Simulation summary

compound	symmetry	case	method	remark	V/N [Å3/atom]	measured
PdSb₂	Pnnm	+1.2% uniaxial strain parallel to [010]	SCAN	-	23.6	unstrained PdSb2 (Pa-3): volume 22.45 Å³/atom (diffraction)
AlGaP₂	P4̄m2	-	GFN1-xTB (tight binding)	-	21.9	-
Nb2Ni3Co	R-3m	at 10 GPa	PBEsol	-	12.0	-
Al₂CuIrRu₂	F222	-	PBEsol	-	14.0	-
Ta2CTe2	R-3m	-	HSE06+D3(BJ)	-	18.5	-
SnSiGe₂	Pmm2	pressure: 4.5 GPa	HSEsol	-	23.0	-
GaAuO₂	P6₃/mmc	-	r2SCAN	-	12.0	-
β-cristobalite SiO₂	I4̄2d	+3% uniaxial strain parallel to [100]	PET-OMat-S+D3(BJ) (machine-learned potential)	-	15.2	unstrained SiO2 (P3121): volume 12.58 Å³/atom (diffraction)
SiGeS₂Se₂	C2/m	-	r2SCAN+D3(BJ)	-	20.5	-
TiBiSe2	P-6m2	-	r2SCAN	-	24.7	-
CuTi₄	I4/m	-	r2SCAN	-	16.0	-
La3N2Se	C2/m	-	PBEsol	-	20.8	-
Al₂GaP₃	I4̄m2	-1.2% uniaxial strain parallel to [001]	MACE-MPA-0+D3(BJ) (machine-learned potential)	-	20.1	-
CuLa₂SbS₅	Ima2	-	r2SCAN+D4	-	21.3	-
InLaGe	P3m1	-	PBEsol	-	26.0	-
1T-TiSe₂	-	+1.2% uniaxial strain parallel to [11̄00]	LDA	-	20.0	unstrained TiSe2 (P-3m1): volume 21.80 Å³/atom (diffraction)
Nb2RuMo	Pmmm	-	PET-OMAD-S (machine-learned potential)	-	15.9	-
AlZn₈	I4/mmm	-	PBEsol	-	14.4	-
WY₆O₁₂	R3̄	-2.4% uniaxial strain parallel to [0001]	PET-MAD-S 1.6 (machine-learned potential)	-	13.4	unstrained WY6O12 (R-3): volume 13.48 Å³/atom (diffraction)
Al₅PtIr₄	P4/mmm	-	PET-MAD-S 1.6 (machine-learned potential)	doubtful: it relaxed to a cell whose proportions differ from the given one's by over 8%	13.7	-
In2GaAs2Sb	P3m1	-	PET-MAD-S 1.6 (machine-learned potential)	-	28.6	-
CuPO₂	I4̄2d	-	LDA	-	11.0	-
hexagonal delafossite CuScO₂	-	-	LDA	-	12.2	volume 12.77 Å³/atom (50 K, diffraction)
MgGeAs2	I-42d	-	PBEsol	-	24.7	-
L12 Mn₃Ge	-	-	HISS	doubtful	17.5	-
GaNi₂Ag	P4/mmm	-	r2SCAN	-	12.8	-
SnCoLiNaO₄	P2/m	-	r2SCAN	-	10.8	-
GaAlB2As4	Amm2	-	OFR2	-	18.0	-
pyrite-type PtSb₂	-	-1.5% equibiaxial strain in (001)	PBEsol	-	22.0	unstrained PtSb2 (Pa-3): volume 22.28 Å³/atom (diffraction)
Ra2ZrSnO6	Fm-3m	-	r2SCAN	-	14.9	-
PdMg₅	P4/mmm	-	SCAN	-	20.0	-
HfMnF₆	R3̄	-	HSE06	-	17.5	-